DFT results

Al₅P₄As in R3m, #160, neutral phosphorus vacancy defect (site 1 of 4), cell size N_atoms = 30; HSE06+D3(BJ); calculated HOMO-LUMO energy gap ΔEHL 0.000 eV; maximum spin magnetic moment on a single atom 0.096 μ_B
bcc In, (001) slab, thickness t = 11.5 Å; SCAN; WF 3.9 eV [measured: In (I4/mmm): work function = 4.12 eV]
ZrSnS₂Se₂ in Pm, #6, two-dimensional structure, number of layers: 1; PBE+D3(BJ); cleavage energy Ecl 0.4 J/m^2
MoSSe in P3m1, #156, two-dimensional structure, 5-layer stack; PET-OMat-S+D3(BJ) (machine-learned potential); cleavage energy Ecl 0.6 J/m^2
HfTiGe₂Si₂ in F222, #22, (110) slab, thickness t = 8.6 Å; DFT-PBEsol; surface energy σ 2.2 J/m^2
Ba2CuO2Cl in R-3m, Pd substituting for Cu, 1 in 4; DFT-PBE; calculated maximum gap around the Fermi energy 2.230 eV; calculated HOMO-LUMO energy gap ΔEHL 0.000 eV
InS in R3m, #160, two-dimensional structure, number of layers: 1; PBE+D3(BJ); electron affinity (EA) 4.5 eV
ScNbO₄ in Pmn2₁, #31, (100) slab, thickness t = 10.2 Å; DFT-PBE; calculated Eg (direct) 2.599 eV [measured: ScNbO4 (P2/c): optical gap = 4.8 eV (from a fit with excitons, not a Tauc plot, at room temperature, by diffuse reflectance, on a powder)]